Ag7 Sn1 (space group Fm-3m), biaxially strained by +0.5% in the (111) plane by SevenNet-0 (machine-learned potential) (remark: without LO-TO splitting) -> highest optical phonon frequency at Γ 148 1/cm
ordered Ta₂.₅Nb₀.₅C₂ (space group P4/m), P = 3 GPa by r2SCAN+SOC -> V/N 11.9 Å³ per atom
rutile SnO₂, +1.5% (100) biaxial strain, out-of-plane dimension fixed by PBEsol+D3(BJ)-ATM+SOC (remark: without LO-TO splitting) -> highest optical phonon frequency at Γ 712 1/cm [measured: unstrained SnO2 (rutile (cassiterite), P42/mnm): highest zone-centre phonon = 773 cm⁻¹ (Raman)]
V4NiGaC2 (space group P-6m2) by HSE -> bulk modulus B0 220 GPa